We ran HSE06 with spin-orbit coupling on carlinite (Tl₂S) (r2SCAN+rVV10 optimized structure) and found that its calculated band gap is 1.20 eV. As measured, it has a band gap of 1.12 eV (anti-CdI2-type superstructure, optical absorption).
When Na2ZnSn2S6 (Fdd2) is calculated with PBE, the volume is 26.7 Å³/atom. Experimentally, it has a volume of 25.28 Å³/atom (293 K, diffraction).
When zinc-blende GaN is calculated with HSE06+D3, the calculated least direct gap is 3.17 eV. Experiment gives it a band gap of 3.3 eV (cubic).
When NiLu (Pnma) is calculated with BLYP, the volume is 19.5 Å³/atom.
When cubic perovskite CaCsCl₃ (Pm3̄m) is calculated with revPBE+D3, the formation energy is -2.48 eV/atom.
When MoAg₂O₄ (Fd3̄m) is calculated with vdW-DF-cx (remark: without LO-TO splitting), the highest zone-center phonon is 833 cm-1. Experimentally, it has a highest zone-centre phonon of 872 cm⁻¹ (powder, 295 K, micro-Raman).
We ran PBEsol on Fe₅Y₃O₁₂ (Ia3̄d) and found that its elastic constant C33 is 252 GPa, its elastic constant C44 is 68.1 GPa and its elastic constant C66 is 68.1 GPa. As measured, it has a C44 of 76.4 GPa (298 K).
We ran HSE06 on Ga2SnGeS6 (Fdd2) and found that its calculated least direct gap is 2.08 eV.
We ran MS2 on rock-salt HfN (Fm-3m) and found that its isotropic shear modulus is 163 GPa, its isotropic Young's modulus is 413 GPa, its isotropic Poisson's ratio is 0.267, its elastic constant C11 is 646 GPa, its elastic constant C12 is 121 GPa and its elastic constant C13 is 121 GPa. In the lab, it shows a shear modulus of 202 GPa (cubic), a Young's modulus of 464 GPa (NaCl type), a Poisson's ratio of 0.25 (cubic), a C11 of 679 GPa (rock salt) and a C12 of 119 GPa (295 K, neutron scattering).
When BiCuOSe (P4/nmm) is calculated with r2SCAN+D4, the formation energy is -0.75 eV/atom.
When VInO₄-III is calculated with B3LYP, the calculated least direct gap is 4.97 eV.
We ran revPBE+D3 on 3R-InAgO₂ and found that its calculated least direct gap is 1.02 eV. In the lab, it shows a smallest direct gap of 3.0 eV (3-layer polytype, powder, diffuse reflectance).
We ran PBEsol on scheelite-type BaMoO4 (I41/a) and found that its static dielectric constant is 10.1. Experiment gives it a static permittivity of 9.84 (microwave dielectric measurement).
When titanite-type CaSi2O5 (C2/c) is calculated with PBE0, the lattice constant a is 6.366 Å, the lattice constant b is 8.381 Å, the lattice constant c is 6.572 Å and the cell angle β is 113.60 degrees. In the lab, it shows a = 6.342 Å (single crystal, single-crystal X-ray diffraction at room pressure, on the paper's own axes).
We ran rVV10 on BaZnF4 (Cmc21) and found that its lattice constant a is 4.259 Å, its lattice constant b is 14.585 Å and its lattice constant c is 5.872 Å. In experiments on BaZnF4 (Cmc21), a = 4.191, b = 14.513, c = 5.836 Å (10 K, diffraction, on the paper's own axes).
When KCl is calculated with r2SCAN0 (remark: without LO-TO splitting), the highest zone-center phonon is 144 cm-1. Experimentally, it has a highest zone-centre phonon of 145.4 cm⁻¹.
When Eu2ZnGe2OS6 (P-421m) is calculated with r2SCAN+D3, the volume is 22.1 Å³/atom.
When β-SiC is calculated with PBE0 (remark: without LO-TO splitting), the highest zone-center phonon is 811 cm-1. In the lab, SiC (F-43m) shows a highest zone-centre phonon of 797.5 cm⁻¹ (3C (zinc blende), 292 K, FTIR reflectance).
We ran HSEsol on CuSO₄ (Pnma) and found that its volume is 11.1 Å³/atom. As measured, CuSO4 (Pnma) has a volume of 11.27 Å³/atom (100 K, diffraction).
We ran OFR2 on θ-CuAl2 (I4/mcm) and found that its volume is 14.3 Å³/atom. When it is measured, the volume is 14.96 Å³/atom (diffraction).
We ran RPBE on C49 ZrSi₂ and found that its bulk modulus is 120 GPa.
When L12 Rh₃Hf is calculated with MS2, the volume is 14.8 Å³/atom. When it is measured, the volume is 14.96 Å³/atom (diffraction).
When chalcopyrite AlCuSe₂ (I4̄2d) (single point on the r2SCAN geometry) is calculated with r2SCANh, the calculated least direct gap is 2.20 eV. In experiments on it, the band gap is 2.65 eV (chalcopyrite, 110 K).
When α-MgH₂ (P4₂/mnm) (single point on the r2SCAN geometry) is calculated with an optimally tuned hybrid, the calculated least direct gap is 7.32 eV.
When Mo₄Y₂O₁₅ (P2₁/c) (single point on the r2SCAN geometry) is calculated with r2SCANh, the calculated least direct gap is 4.64 eV.
When orthorhombic CaBr₂ is calculated with PET-OMATPES (a learned potential that was trained on r2SCAN), at its own relaxed structure and not DFT's, the formation energy is -2.31 eV/atom. As measured, it has a formation enthalpy of -675 kJ/mol (298 K).
We ran r2SCAN on scheelite-type KIO₄ and found that its lattice constant a is 5.745 Å and its lattice constant c is 12.479 Å. Measurements on it find a = 5.75, c = 12.63 Å (tetragonal).
When corundum-type Ti₂O₃ is calculated with revTPSS, the longitudinal speed of sound is 8.62 km/s, the transverse speed of sound is 4.37 km/s and the Debye temperature is 668 K. Measurements on it find a longitudinal speed of sound of 8.523 km/s (α-Al2O3 type, 300 K, Hill average of single-crystal constants, ultrasonic pulse), a transverse speed of sound of 4.543 km/s (α-Al2O3 type, 296 K, Hill average of single-crystal constants, ultrasonic pulse) and a Debye temperature of 689.6 K (α-Al2O3 type (trigonal), single crystal, 300 K, from elastic constants, from Hill average moduli, ultrasonic pulse).
When Bi₂Ba₃TeO₉ (P3̄c1) is calculated with HSE06+D3, the calculated least direct gap is 3.20 eV.
We ran r2SCAN+D3 on Ti₂Na₂As₂O (I4/mmm) and found that its longitudinal speed of sound is 5.59 km/s, its transverse speed of sound is 3.20 km/s and its Debye temperature is 397 K.
We ran PBE+D3 on Ni₃B₂O₆ (Pnnm) (remark: D3 may have made this false) and found that its electronic permittivity is 6.42.
We ran B3LYP on chalcopyrite GaAgS₂ (remark: the highest of several in any direction) and found that its LO phonon at Γ is 374 cm⁻¹.